At the r2SCAN level, ThPd (Pnma) (+1% biaxial strain in the (001) plane) shows an a of 7.380 Å, a unit cell dimension b of 4.620 Å, a length of lattice vector c of 5.757 Å, a mass density of 11.45 g/cc, a nearest-neighbor distance averaged over all atoms of 2.975 Å and a shortest Th nearest-neighbour distance of 2.992 Å. In experiments on ThPd (Pnma), a = 7.249, b = 4.571, c = 5.856 Å (diffraction, on the paper's own axes).

According to PBEsol, HT-clinoenstatite MgO3Si (uniaxial strain ε = -2% along [010]) has an a of 10.16 Å, a unit cell dimension b of 8.554 Å, a length of lattice vector c of 5.348 Å, a mass density of 3.108 g/cc, a nearest-neighbor distance averaged over all atoms of 1.701 Å and a shortest Mg nearest-neighbour distance of 1.992 Å. Experimentally, unstrained MgO3Si (phase not stated) has a density of 3.19 g/cm³ (monoclinic).